Computed values

C6H10N2O4 (Ibam), at 4 GPa by r2SCAN+D3(BJ) → directionally averaged hole effective mass (harmonic mean) 4.180 m_e
tetragonal MgIn2SiN4 (I-42m), (001) plane strained biaxially by +2.4%, remaining dimensions unchanged by MS0 → directionally averaged hole effective mass (harmonic mean) 0.921 m_e
triclinic C18H12N2S2 (P-1) by HISS → theoretical band gap 1.04 eV
cubic Cu4Al (P2_13), (110) biaxial strain, ε = -2% by EAM (force field) → volume per atom 13.0 Å3/atom
trigonal TiPtS3Te (P3m1) by LAK → DOS within ~0.2 eV of E_F 0.366 states/eV per atom
tetragonal TaRu2RhAl2 (P4mm) by PET-OMat-S (machine-learned potential) → volume per atom 14.5 Å3/atom
hexagonal tungsten carbide (WC) (P6_3/mmc) by mBEEF → volume per atom 10.3 Å3/atom [expt.: WC (P-6m2): volume 10.38 Å³/atom (300 K, diffraction)]
tetragonal Rh6CoNiAl8 (I4/mmm), (001) biaxial strain, ε = -1.5% by hybrid DFT (HSE06) → theoretical band gap 0.00 eV
tetragonal Pb5S2SeTe2 (I4mm), at a pressure of 1 GPa by DFT (r2SCAN) → conduction-band effective mass 0.73 m_e
La2YScO6 (P21/c), +1.6% biaxial strain in the (001) plane by MACE-MPA-0+D3(BJ) (machine-learned potential) → volume per atom 14.5 Å3/atom
monoclinic K2Fe2AlGaH12 (C2) by PET-OMAD-S+D3(BJ) (machine-learned potential) → volume per atom 9.8 Å3/atom
hexagonal strontium digallide (SrGa2) (P6/mmm), under uniaxial strain of +1.5% in the [1-100] direction by DFT (r2SCAN) → length of lattice vector a 4.353 Å, unit cell dimension c 4.779 Å, crystallographic density D_x 4.850 g cm⁻³, mean nearest-neighbour distance 2.814 Å, shortest bond length from Sr to its first coordination sphere 3.451 Å, longest Sr–neighbour distance in the first coordination sphere 3.479 Å [expt.: unstrained SrGa2 (AlB2 type, P6/mmm): a = 4.344, c = 4.732 Å]
Si2H2Cl4 (P21/c) by HSE06+D3 → volume per atom 25.2 Å3/atom
rhombohedral Mg2Sc2Pt3 (R-3m) by PET-OMAD-S (machine-learned potential) → minimum optical phonon frequency ω_min at the Γ point (imaginary modes negative) 68.62 1/cm
tetragonal Cu5AgP (P4/mmm), [110]–[001] shear strain: +2.25% by DFT (r2SCAN) → reflectance (589 nm) 57.73 %, n(589 nm) 2.237, optical constant k at λ = 589 nm 3.270, n(193 nm) 1.279, optical constant k at λ = 193 nm 1.645
orthorhombic Hf4Ni4BiSb3 (Fmm2) by HSE06+D3(BJ) → theoretical band gap 0.00 eV
D019 Fe3Ga (P63/mmc), -2% uniaxial strain along [0001] by DFT (PBEsol) → length of lattice vector a 5.117 Å, unit cell dimension c 4.030 Å, crystallographic density D_x 8.620 g cm⁻³, mean nearest-neighbour distance 2.470 Å, shortest bond length from Fe to its first coordination sphere 2.448 Å, longest Fe–neighbour distance in the first coordination sphere 2.670 Å
orthorhombic NbW2Pt2Al4 (C222) by optB86b-vdW (remark: doubtful: the average over energy may be far from the value at the Fermi level itself, and can even change the other way) → DOS within ~0.2 eV of E_F 0.705 states/eV per atom
tetragonal AgSe (I4/m), under uniaxial strain of +1.2% in the [001] direction by DFT (r2SCAN) → mean lateral strain ε_lat -0.404 %
cubic HfTa3 (Fm-3m) by BEEF-vdW → volume per atom 19.2 Å3/atom
monoclinic Ag2HgSnSe2Te2 (C2) by DFT (r2SCAN) → formation energy from the elements -0.23 eV per atom
hexagonal SrTi2HfO6 (P-6m2) by DFT (r2SCAN) → formation energy from the elements -2.67 eV per atom
monoclinic FeCo6Pt7 (C2/m), (001) biaxial strain, ε = +3% by DFT (PBEsol) → length of lattice vector a 8.499 Å, b lattice parameter 3.874 Å, unit cell dimension c 11.53 Å, crystallographic density D_x 15.69 g cm⁻³, mean nearest-neighbour distance 2.589 Å, shortest bond length from Co to its first coordination sphere 2.586 Å
orthorhombic CaAuGe2 (Cmcm) by DFT (r2SCAN) → DOS within ~0.2 eV of E_F 0.264 states/eV per atom
cubic zirconium dodecaboride (ZrB12) (Fm-3m), (111) biaxial strain, ε = +1.2% by hybrid DFT (HSE06) → volume per atom 7.9 Å3/atom [expt.: unstrained ZrB12 (Fm-3m): volume 7.82 Å³/atom (293 K, diffraction)]
orthorhombic MnIr3 (Cmcm) by DFT (r2SCAN) → total magnetic moment per atom 0.00 μ_B/atom
orthorhombic ordered Rb0.5Na2.5As (Immm), (010) biaxial strain, ε = -0.5% by hybrid DFT (HSE06) → volume per atom 31.8 Å3/atom
orthorhombic K2Mg2SbBi (Pmma) by DD-PBE0 → theoretical band gap 1.36 eV
trigonal MgCdHg2Se4 (P3m1) by hybrid DFT (HSE06) → volume per atom 28.6 Å3/atom
rhombohedral Ta2Co3NiSi6 (R3m), at a pressure of 6 GPa by DFT (PBEsol) → DOS within ~0.4 eV of E_F 0.356 states/eV per atom
tetragonal CaIn2Se4 (P-42m) by DFT (PBEsol) → single-crystal elastic constant C33 31.72 GPa, single-crystal elastic constant C44 2.26 GPa, Poisson's ratio (Hill) 0.404
hexagonal LuAgO2 (P6_3/mmc) by DFT (r2SCAN) → modulus of rigidity (Hill average) 30.28 GPa, polycrystalline Young's modulus (Hill) 83.99 GPa, single-crystal elastic constant C11 191.5 GPa, single-crystal elastic constant C12 64.05 GPa, single-crystal elastic constant C13 83.68 GPa